Computed values

We ran rev-vdW-DF2 on CoV (space group Pm-3m) and found that its calculated band gap is 0.00 eV. When a (010) slab of NbRu₃Ni₂Al₄ (space group Amm2, No. 38) (d_slab = 8.4 Å) is calculated with r²SCAN+rVV10, the calculated band gap is 0.00 eV. When a (0001) slab of Co₃Ga₄ (space group R3̄m, No. 166) (d_slab = 12.8 Å) is calculated with v2-sregTM, the calculated band gap is 0.00 eV. When Mn₂ZrGe₂ (space group I4/mmm, No. 139) is calculated with HSE06, the calculated band gap is 0.00 eV. When Y₄N₂STe₂ (space group C2/m, No. 12) is calculated with DD-r²SCANH, the calculated band gap is 1.82 eV. We ran BLYP+D3 on the (010) surface of LiLa2O3H (space group Immm) (9.3 Å film) and found that its calculated band gap is 2.06 eV. When a (111) slab of Zr₆In₂N (space group Fm3̄m, No. 225) (d_slab = 10.3 Å) is calculated with HSE06, the calculated band gap is 0.00 eV. We ran MS0 on HfNb₂Si₂ (space group P4/mbm, No. 127) and found that its calculated band gap is 0.00 eV. We ran LDA (VWN) on ZrTi2Te6 (space group P-31m) and found that its calculated band gap is 0.00 eV. We ran PBEsol on a (001) slab of BaSrGe₃ (space group Cmcm, No. 63) (d_slab = 8.4 Å) and found that its calculated band gap is 0.00 eV. When a (112̄0) slab of GdGa₂ (space group P6/mmm, No. 191) (d_slab = 8.4 Å) is calculated with HSE12s, the calculated band gap is 0.00 eV. We ran GW (G0W0@r²SCAN) on a 2D form of PtS₂Cl₂ (space group C2/m, No. 12) (2 monolayers) and found that its calculated band gap is 1.95 eV. We ran HISS+SOC on silver selenide (space group Pnma, No. 62) and found that its calculated band gap is 0.50 eV. When Ag2Se (P212121) is measured, the band gap is 0.2 eV (polycrystal). When Sc₄GeO₈ (space group C2/m, No. 12) is calculated with r²SCAN, the calculated band gap is 4.00 eV. When a (0001) slab of Ru₄Rh₃ (space group P6₃/m, No. 176) (d_slab = 10.7 Å) is calculated with HSE06, the calculated band gap is 0.00 eV. When Al₃PAsSb (space group C222₁, No. 20) is calculated with HSEsol, the calculated band gap is 1.76 eV. We ran r²SCAN+rVV10 on a (010) slab of Sc₂InN₃ (space group C2/c, No. 15) (d_slab = 4.8 Å) and found that its calculated band gap is 0.00 eV. We ran r²SCAN on a (010) slab of MnCr₂TaO₈ (space group Cmmm, No. 65) (d_slab = 9.6 Å) (remark: not the ground state) and found that its calculated band gap is 0.00 eV. We ran HSE06 on Cs₂GeCl₅Br (space group I4mm, No. 107) and found that its calculated band gap is 3.24 eV. We ran r²SCAN on Y4Ag (space group I4/mmm) and found that its calculated band gap is 0.00 eV. We ran WC on B3P2As (space group P3m1) and found that its calculated band gap is 1.11 eV. When MgHfN₂ (space group R3̄m, No. 166) is calculated with r²SCAN, the calculated band gap is 1.64 eV. We ran HSE06 on a (010) slab of WRh₅ (space group Amm2, No. 38) (d_slab = 5.4 Å) and found that its calculated band gap is 0.00 eV. When Sc₅MoN₆ (space group C2/m, No. 12) is calculated with HSE06, the calculated band gap is 0.00 eV.